According to GGA-PBEsol, ZrMoWO8 (space group Cm, No. 8) (ε = +1.5% along [010], all other strain components zero) has a mean nearest-neighbour distance of 1.812 Å, a smallest first-neighbour distance of oxygen of 1.760 Å and a longest center-to-vertex distance in the O coordination polyhedron of 1.823 Å.
At the GAM level, WMo4 (space group C2/m, No. 12) shows a calculated band gap of 0.00 eV.
At the PET-OMat-S (machine-learned potential) level, NiPd5In4 (space group C2/m, No. 12) (cell parameters taken from NiAu5In4) shows a bulk modulus K of 56 GPa.
At the HISS level, CaRh3Ge2 (space group P6/mmm, No. 191) (-1% uniaxial strain parallel to [0001]) (remark: doubtful: differences from other cells or methods may come from unequal k-meshes, smearings or other settings) shows a density of states within about 0.2 eV of the Fermi energy of 0.266 states/eV per atom.
At the WC level, MnRhCoSi (space group F-43m, No. 216) (under biaxial strain of -3% in the (001) plane, other dimensions fixed) shows a density of states within about 0.2 eV of the Fermi energy of 0.365 states/eV per atom, an average band velocity magnitude at E_F of 4.628 10⁵ m/s, a near-E_F spin polarization of 34.57 % and a largest on-site spin moment of 3.155 μB.
At the PET-MAD-S 1.6+D3(BJ) (machine-learned potential) level, La2Te2HF (space group P-6m2, No. 187) shows an elastic stiffness coefficient c44 of 46.51 GPa, a ν (Hill average) of 0.240, a polycrystalline longitudinal sound velocity of 4.434 km s⁻¹, a transverse acoustic velocity v_T in polycrystalline form of 2.593 km s⁻¹ and a θ_D from elastic constants of 299.6 K.
According to HSE, V4ZnC2As (space group P-6m2, No. 187) (+1.5% uniaxial strain parallel to [11-20]) has a V/N of 11.8 Å^3/atom.
At the vdW-DF-cx level, LaCrO4 (space group I4_1/a, No. 88) (spin-paired calculation) (remark: doubtful: it includes the strain energy of another functional's geometry) shows a total energy with respect to the ferromagnetically initialized calculation of 157.9 meV per Cr atom.
According to WC, InAl2P2Bi (space group Imm2, No. 44) has a density of states within about 0.2 eV of the Fermi energy of 0.040 states/eV per atom.
According to PET-OMat-S (machine-learned potential), FeHf2Si2 (space group P4/mbm, No. 127) has an elastic stiffness coefficient c11 of -783.3 GPa, an elastic stiffness coefficient c12 of 1144 GPa, an elastic stiffness coefficient c13 of 112.8 GPa, an elastic stiffness coefficient c33 of 242.5 GPa and an elastic stiffness coefficient c44 of 120.8 GPa.
At the MS1 level, Co4Ni4N (space group I4/mmm, No. 139) (+3.6% uniaxial strain parallel to [001]) shows a density of states within about 0.2 eV of the Fermi energy of 0.609 states/eV per atom, a near-E_F spin polarization of -51.89 % and a largest on-site spin moment of 1.706 μB.
At the GGA-PBEsol level, monoclinic Cr3Te4 shows a D_calc of 6.865 g/cc, a mean nearest-neighbour distance of 2.697 Å, a lattice parameter along the a axis of 13.68 Å, a length of lattice vector b of 3.920 Å, a lattice parameter c of 6.837 Å and a conventional unit cell angle β of 118.5 deg. Measurements on it find a = 13.977, b = 3.93, c = 6.862 Å (synchrotron powder XRD, on the paper's own axes).
At the HSE03 level, Na3LiAl4C4 (space group P-6m2, No. 187) shows a calculated band gap of 0.18 eV.
According to GFN1-xTB (tight binding), W (space group Pm-3n) (-1% uniaxial strain along [111]) has a strain energy E_s of 0.453 meV atom⁻¹ and a uniaxial stress (tension positive) of -0.789 GPa.
According to EV93, LuCo2In (space group Pmma, No. 51) has a density of states within about 0.2 eV of the Fermi energy of 1.008 states/eV per atom, a near-E_F spin polarization of -58.91 % and a largest on-site spin moment of 1.646 μB.
According to SevenNet-l3i5 (machine-learned potential), IrBi2 (space group C2/m, No. 12) has a V/N of 26.4 Å^3/atom.